- Pd3AuSn2Sb6 (space group R-3): PBEsol lowest optical phonon frequency at Γ (imaginary shown as negative) 46.56 cm-1
- Y4RuIr2 (space group R-3m), neutral Ir interstitial, 28-atom cell: r2SCAN+SOC average DOS within approximately ±0.4 eV of the Fermi level 0.459 states/eV per atom
- InCrO2 (space group R-3m), (11-20) surface, 6.0 Å film: HSE06 magnetic moment 0.75 μB/atom
- post-perovskite MgGeO₃, Sn_Mg defect, 1 in 6: r2SCAN (remark: doubtful: it includes the strain energy of another functional's geometry) substitution energy E_sub 5.92 eV
- TaMo2W6 (space group Imm2): r2SCAN volumetric mass density 16.92 g/cm³, mean distance to the closest neighbouring atom 2.733 Å, unit-cell parameter a 3.177 Å, unit-cell parameter b 9.548 Å, c lattice constant 9.549 Å, average distance between W and its 8 nearest neighbours 2.753 Å
- HgZn2S2Se (space group R3m), As substituting for S (next to 4 Zn), 1 in 8: PBEsol calculated HOMO-LUMO energy gap ΔEHL 0.000 eV
- L10 CoPt (space group P4/mmm): r2SCAN+rVV10 average DOS within approximately ±0.4 eV of the Fermi level 0.822 states/eV per atom, spin polarization near the Fermi level -63.97 %, largest atomic spin magnetic moment 2.160 μ_B; vs experiment: ordered moment 1.7 μB (for Co, on a powder)
- Ti2TaNi2Al5 (space group P4/mbm), (100) surface, 4.3 Å film: EAM (force field) E_surf 1.22 J m-2
- Ta3Sn (space group Pm-3n), Bi substituting for Ta, 1 in 24: PBEsol average DOS within approximately ±0.4 eV of the Fermi level 0.782 states/eV per atom
- Hf₃Zr₂Mn(100) surface (space group Cmmm, orthorhombic), 9.7 Å film: TM (remark: doubtful: it includes the strain energy of another functional's geometry) E_surf 1.99 J m-2
- TaTi4Pt3 (space group Cmmm): r2SCAN average distance between Ti and its 12 nearest neighbours 2.831 Å
- delafossite AgAlO₂ (space group R3̄m, rhombohedral), Ga_Al defect, 1 in 7: ωB97X calculated maximum gap around the Fermi energy 7.812 eV, calculated HOMO-LUMO energy gap ΔEHL 7.812 eV; vs experiment: undoped AgAlO2 (3-layer polytype, R-3m): band gap 3.2 eV (powder, diffuse reflectance)
- NbV₃O₈ (space group Pm, monoclinic): HSE06 average DOS within approximately ±0.4 eV of the Fermi level 0.039 states/eV per atom, spin polarization near the Fermi level 98.90 %, largest atomic spin magnetic moment 1.405 μ_B
- VOF (space group P41212), (100) surface, 9.2 Å film: HSE06 largest atomic spin magnetic moment 1.645 μ_B
- PdGa3 (space group Cmcm), (100) surface, 5.1 Å film: HSE06 calculated energy band gap 0.00 eV
- ordered Ba₀.₅Sr₀.₅Zr₀.₅Ti₀.₅O₃ (space group F4̄3m, cubic): PBEsol+U (remark: doubtful) orientationally averaged effective hole mass (harmonic average) 1.170 m₀
- Cs₂ZnSnTeSe₃ (space group Cm, monoclinic): GAM me* 0.29 m₀
- Zr2NiZn3 (space group P63/mmc), (10-10) surface, 13.2 Å film: BEEF-vdW work function Φ 3.85 eV
- post-perovskite CaIrO₃, S_O defect (4-fold site), 1 in 18: LDA average DOS within approximately ±0.4 eV of the Fermi level 0.527 states/eV per atom
- SnSi3CGe3 (space group Pmm2): PBEsol compression modulus 81 GPa
- Tl2CdGeSe4 (space group I-42m), neutral Tl vacancy, 32-atom cell, from the pure elements: rVV10 (remark: doubtful: it includes the strain energy of another functional's geometry) E_f 1.25 eV
- ordered GaAs₀.₈Sb₀.₂(100) surface (space group I4̄m2, tetragonal), 6.1 Å film: HSE06 conduction band minimum below the vacuum level 4.55 eV
- MgIrGe (space group P4/nmm, tetragonal), Cu_Ir defect, 1 in 8: r2SCAN unit-cell parameter a 4.095 Å, c lattice constant 6.122 Å, mean dopant-site bond length (CN = 12) 2.729 Å, change in average atomic volume -0.175 %
- PtCuAl₄(100) surface (space group C2/m, monoclinic), 6.7 Å film: HSE06 (remark: doubtful: it includes the strain energy of another functional's geometry) E_surf 1.36 J m-2
- Mg5In (space group R32), (10-10) surface, 9.5 Å film: WC (remark: doubtful: it includes the strain energy of another functional's geometry) E_surf 0.82 J m-2
- Mn₂CoAl₂B₂(100) surface (space group Cmmm, orthorhombic), 5.7 Å film: r2SCAN+rVV10 (remark: doubtful: it includes the strain energy of another functional's geometry) E_surf 2.91 J m-2
- ordered Sc₀.₆In₀.₂Ga₀.₂N (space group R3m, rhombohedral), Oᵢ× defect, 40-atom cell, from the pure elements: SevenNet-l3i5 (machine-learned potential) E_f 0.90 eV
- Rh₇Pt₅ (space group C2/m, monoclinic): r2SCAN average DOS within approximately ±0.4 eV of the Fermi level 1.518 states/eV per atom
- CuFeBr₂I₂ (space group P1, triclinic), Se_I defect (site 1 of 2), 1 in 8: r2SCAN calculated maximum gap around the Fermi energy 0.431 eV, calculated HOMO-LUMO energy gap ΔEHL 0.431 eV
- ordered Ta₀.₅Nb₀.₅W₀.₅Mo₀.₅(110) surface (space group P4mm, tetragonal), 9.0 Å film: HSE06 calculated energy band gap 0.00 eV
- AuBiO₂(001) surface (space group P2₁/m, monoclinic), 11.8 Å film: HSE06 calculated minimum direct band gap 2.977 eV
- MgAgBi (space group P4/nmm, tetragonal), Se_Bi defect, 1 in 8: HSE06 (remark: doubtful: it includes the strain energy of another functional's geometry) substitution energy E_sub -0.43 eV